First-principles data

With r²SCAN+rVV10, we obtain for NiCs$_{2}$F$_{4}$ in I4/mmm, no. 139 a maximum site-projected spin moment of 1.725 Bohr magnetons.
Calculations on Co$_{4}$FeW$_{3}$ in I4/mmm, no. 139 (lattice parameters set to Cr$_{3}$FeCo$_{4}$ values) with r²SCAN (remark: doubtful: this method may have relaxed the cell to another structure than the given one) yield a maximum site-projected spin moment of 2.237 Bohr magnetons.
With HSE06, we obtain for Hg$_{2}$Mn$_{3}$MgTe$_{6}$ in C2, no. 5 a maximum site-projected spin moment of 4.531 Bohr magnetons.
With HSE06, we obtain for VSrF$_{6}$ in R-3m, no. 166 (FM ordering) a maximum site-projected spin moment of 0.958 Bohr magnetons.
Calculations on γ-MnS (parallel spin configuration) with PBEsol+SOC yield a maximum site-projected spin moment of 4.283 Bohr magnetons and a largest orbital moment magnitude on any atom of 0.004 Bohr magnetons. When MnS (wurtzite, P63mc) is measured, the ordered moment is 5 μB (for Mn).
Calculations on NiGe$_{2}$F$_{6}$ in C2/m, no. 12 with revPBE0 yield a maximum site-projected spin moment of 1.806 Bohr magnetons.
With optPBE-vdW, we obtain for RuLaBa$_{2}$O$_{6}$ in R-3, no. 148 a maximum site-projected spin moment of 1.977 Bohr magnetons. As measured, RuLaBa2O6 (P-1) has an ordered moment of 1.96 μB (powder, for Ru, neutron diffraction).
Calculations on TiRbSe$_{2}$ in C2/c, no. 15 with PBEsol yield a maximum site-projected spin moment of 0.814 Bohr magnetons.
With HSE06, we obtain for MnBa$_{2}$P$_{2}$O$_{8}$ in C2/m, no. 12 a maximum site-projected spin moment of 4.352 Bohr magnetons.
With PBEsol, we obtain for MoNiO$_{4}$ in Cmcm, no. 63 (parallel spin configuration) a maximum site-projected spin moment of 1.509 Bohr magnetons. In the lab, MoNiO4 (C2/m) shows an ordered moment of 1.62 μB (for Ni, 1.5 K, neutron powder diffraction).
With HSE12s, we obtain for CrSbO$_{4}$ in Cmmm, no. 65 a maximum site-projected spin moment of 2.896 Bohr magnetons.
With PBEsol, we obtain for CoIrTi$_{4}$ in P4/mmm, no. 123 (under +3.6% shear between [100] and [001]) (remark: doubtful) a maximum site-projected spin moment of 0.289 Bohr magnetons.
With r²SCAN, we obtain for YIG (Fe$_{5}$Y$_{3}$O$_{12}$) a maximum site-projected spin moment of 4.141 Bohr magnetons. Experimentally, it has an ordered moment of 3.75 μB (garnet, for Fe, octahedral (a) site, polarized neutron diffraction).
Calculations on Mn2AgSnSe4 in I-42m with HSE06 (remark: doubtful: the cells may be in different spin or electronic states, so their differences needn't come from the stated change) yield a maximum site-projected spin moment of 4.458 Bohr magnetons.
Calculations on C$_{4}$H$_{12}$F$_{2}$CuN$_{20}$ in P4nc, no. 104 with r²SCAN+D3(BJ)-ATM yield a maximum site-projected spin moment of 0.708 Bohr magnetons.
With HSE06, we obtain for Pd$_{3}$Fe$_{5}$Pt$_{2}$ in P2/m, no. 10 a maximum site-projected spin moment of 3.552 Bohr magnetons.